Calculated properties

[LDA] SnNi5 (space group P-62m): computed bandgap energy = 0.00 eV
[r2SCAN] K2TlBr3 (space group Immm): bulk elastic modulus = 17 GPa
[TPSS] TaP (space group Fm-3m): computed bandgap energy = 0.00 eV [expt.: TaP (I41md): band gap 0 eV (metallic, no gap)]
[rev-vdW-DF2] P2S2Se (space group R-3m) (remark: without LO-TO splitting): highest-frequency Γ mode without LO–TO splitting = 407 1/cm
[PBEsol] Nb5Te4 (space group I4/m), +3% [001] uniaxial strain, lateral dimensions fixed: N(E) within ~0.2 eV of EF = 0.630 states/eV per atom, uniaxial stress σ (positive in tension) = 4.091 GPa
[HSE06] PtInGa (space group P4/nmm): enthalpy of formation = -0.64 eV per atom
[r2SCAN] Li2ZnGeSe4 (space group I-42m) (remark: doubtful): harmonic mean of the directional hole effective masses = 0.516 mₑ
[r2SCAN] ZrTiVN3 (space group P3m1): cell length a = 3.068 Å, lattice parameter c = 7.420 Å, density ρ = 6.371 g/cm^3, mean nearest-neighbour distance = 2.136 Å
[r2SCAN] TiCrMo2C2N2 (space group P-3m1): N(E) within ~0.4 eV of EF = 0.366 states/eV per atom, electron spin polarization in an energy window around EF = -4.69 %, largest atomic spin magnetic moment = 0.586 μ_B
[HSE06] HfGe7N8O4 (space group Imm2): computed minimum direct energy gap = 1.183 eV
[SevenNet-0 (machine-learned potential)] Pd7Cu (space group Fm-3m) (remark: without LO-TO splitting): highest-frequency Γ mode without LO–TO splitting = 183 1/cm
[MACE-MPA-0 (machine-learned potential)] VIrSi (space group P-62m): wavenumber of the lowest-lying optical phonon at the Brillouin zone centre (negative if imaginary) = 93.73 1/cm
[r2SCAN+D3(BJ)] InAl5NAs5 (space group P3m1): computed bandgap energy = 0.00 eV
[HSE06] HgZnSTe (space group R3m): enthalpy of formation = -0.46 eV per atom
[SevenNet-0 (machine-learned potential)] Hf3WCo2Ge3 (space group Amm2) (remark: doubtful: it relaxed to a cell whose proportions differ from the given one's by over 8%): GH = 42.29 GPa, isotropic Young's modulus in the Voigt–Reuss–Hill (VRH) scheme = 117.3 GPa, Hill-averaged Poisson ratio = 0.387, isotropic aggregate VP = 4.347 km/s, transverse elastic wave velocity in the polycrystal = 1.867 km/s, Debye characteristic temperature from elastic data = 249.0 K
[HSE06] MgSn2Bi2 (space group R-3m): enthalpy of formation = 0.00 eV per atom
[r2SCAN] Ba3ZnSe4 (space group R-3c), +0.8% axial strain in the [0001] direction: strong-absorption onset (α = 10 μm⁻¹) = 3.368 eV, reflectance R at λ = 589 nm = 18.49 %, real refractive index (589 nm) = 2.509, extinction coefficient at 589 nm = 0.001, real refractive index (193 nm) = 2.071, extinction coefficient at 193 nm = 2.003
[PET-OMat-S (machine-learned potential)] Mg2Ni (space group I4/mcm): cell volume per atom = 17.1 Å^3/atom [expt.: Mg2Ni (P6222): volume 17.17 Å³/atom (diffraction)]
[PBEsol] Ca3Al3Sn2VO14 (space group P321): cell volume per atom = 12.3 Å^3/atom
[SevenNet-l3i5+D3(BJ) (machine-learned potential)] MgCdGe2As4 (space group P1): largest normal-mode wavenumber at the simulation cell's Brillouin-zone center = 289.8 1/cm, relative energy vs. I-4 ordering = -0.655 meV per atom
[MACE-MPA-0 (machine-learned potential)] B20 manganese monosilicide, +1% axial strain in the [001] direction: energy difference ΔE with respect to the unstrained lattice = 1.097 meV per atom, uniaxial stress σ (positive in tension) = 2.963 GPa
[HSE06+D3(BJ)] C2N4O4Te3 (space group C2/c): computed bandgap energy = 1.12 eV
[PBEsol] dimanganese nitride (Mn2N) (space group Pnnm), biaxial ε∥ = +1%, (001) plane: N(E) within ~0.2 eV of EF = 0.763 states/eV per atom, electron spin polarization in an energy window around EF = 4.42 %, largest atomic spin magnetic moment = 1.694 μ_B, energy difference ΔE with respect to the unstrained lattice = 1.971 meV per atom, average in-plane stress (σxx + σyy)/2 (tensile > 0) = 3.762 GPa [expt.: unstrained Mn2N (orthorhombic, Pbcn): ordered moment 1.6 μB (for Mn, 120 K)]
[M08-SO] C5RuSe5 (space group C2/c), pressurized to 8 GPa: computed bandgap energy = 3.14 eV